Q: What does PET-OMAD-S (machine-learned potential) give for MgMoPt$_6$ (P4/mmm, No. 123)?
A: The bulk elastic modulus is 230 GPa.

Task: estimate the HSE06 result for Y$_4$Ir$_2$AgAuC$_2$ (I4/mmm, No. 139).
Answer: bulk elastic modulus 126 GPa

Task: estimate the SevenNet-l3i5 (machine-learned potential) result for CaTlInBr$_4$ (Cm, No. 8).
Answer: bulk elastic modulus 8 GPa

Q: What does PET-MAD-S 1.6 (machine-learned potential) give for MgHg2Se3 (P63mc)?
A: The bulk elastic modulus is 47 GPa.

Q: What does PBEsol give for HfTiSi (P$\bar{6}$2m, No. 189)?
A: The bulk elastic modulus is 153 GPa.

Task: estimate the GFN1-xTB (tight binding) result for Al$_4$NP$_3$ (Amm2, No. 38).
Answer: bulk elastic modulus 72 GPa

Q: What does MACE-MPA-0 (machine-learned potential) give for Eu4MgSe2Te3 (R3m)?
A: The bulk elastic modulus is 41 GPa.

Q: What does PBEsol give for Zn$_2$InNO$_2$ (Cmc2$_1$, No. 36)?
A: The bulk elastic modulus is 136 GPa.

Task: estimate the PET-OMAD-S (machine-learned potential) result for NbVB$_4$ (Pmmm, No. 47) (periodic 1/1 multilayer).
Answer: bulk elastic modulus 244 GPa

Q: What does PBEsol give for Li2InAlS4 (I-4)?
A: The bulk elastic modulus is 43 GPa.

Task: estimate the PBEsol result for trititanium tetranitride (C2/m, No. 12).
Answer: bulk elastic modulus 225 GPa
In experiments on Ti3N4 (I-43d), the bulk modulus is 290 GPa (X-ray P-V equation of state in a diamond anvil cell).

Task: estimate the r2SCAN result for MgBePb$_2$As$_4$ (I$\bar{4}$, No. 82).
Answer: bulk elastic modulus 54 GPa

Task: estimate the PET-OMAD-S (machine-learned potential) result for MgScRhSn (F$\bar{4}$3m, No. 216).
Answer: bulk elastic modulus 99 GPa

Task: estimate the SevenNet-0+D3(BJ) (machine-learned potential) result for ThOHBr (R$\bar{3}$m, No. 166).
Answer: bulk elastic modulus 54 GPa

Task: estimate the PBEsol result for Cu$_2$CdSiSeTe$_3$ (Cm, No. 8).
Answer: bulk elastic modulus 59 GPa

Task: estimate the r2SCAN result for ordered LaNiGe$_{0.5}$Si$_{0.5}$ (P$\bar{6}$m2, No. 187).
Answer: bulk elastic modulus 94 GPa

Task: estimate the PBEsol result for InPSSe3 (P1).
Answer: bulk elastic modulus 21 GPa

Task: estimate the PBEsol result for BaSrCu2 (P4/mmm).
Answer: bulk elastic modulus 31 GPa

Task: estimate the HSEsol result for Li$_2$RhSb (F$\bar{4}$3m, No. 216).
Answer: bulk elastic modulus 100 GPa

Task: estimate the PET-OMat-S (machine-learned potential) result for Ga$_2$AlPAs$_2$ (P3m1, No. 156).
Answer: bulk elastic modulus 66 GPa

Task: estimate the PBEsol+D3 result for BaPbF$_4$ (P4/mmm, No. 123).
Answer: bulk elastic modulus 76 GPa

Task: estimate the PBEsol result for Mg$_2$Cd$_2$Zn$_2$Te$_5$S (C2, No. 5).
Answer: bulk elastic modulus 45 GPa

Q: What does PET-OMat-S (machine-learned potential) give for MnCoGa (I4mm, No. 107)?
A: The bulk elastic modulus is 132 GPa.

Task: estimate the SevenNet-0 (machine-learned potential) result for Zr$_4$InC$_2$Se (P$\bar{6}$m2, No. 187).
Answer: bulk elastic modulus 125 GPa

Q: What does SevenNet-0 (machine-learned potential) give for CaZn$_2$AlSi (I$\bar{4}$m2, No. 119)?
A: The bulk elastic modulus is 65 GPa.

Q: What does HSE06 give for Ta$_3$PtN (Pm$\bar{3}$m, No. 221)?
A: The bulk elastic modulus is 280 GPa.

Q: What does PET-MAD-S 1.6 (machine-learned potential) give for SrLaIr$_2$P$_2$ (P$\bar{3}$m1, No. 164)?
A: The bulk elastic modulus is 99 GPa.

Task: estimate the HSE06 result for Sr6Ag3Al2Sn (C2) (remark: doubtful: it relaxed to a cell whose proportions differ from the given one's by over 8%).
Answer: bulk elastic modulus 26 GPa

Task: estimate the MACE-MPA-0 (machine-learned potential) result for FeRuIr$_6$ (Cmmm, No. 65) (remark: not the ground state).
Answer: bulk elastic modulus 370 GPa

Task: estimate the rev-vdW-DF2 result for CsRbKIrBr$_6$ (F$\bar{4}$3m, No. 216).
Answer: bulk elastic modulus 19 GPa

Task: estimate the PET-OMat-S (machine-learned potential) result for Dy2CuAu (Fm-3m).
Answer: bulk elastic modulus 77 GPa

Q: What does HSE06 give for Ca2Rh3Mg (R-3m)?
A: The bulk elastic modulus is 96 GPa.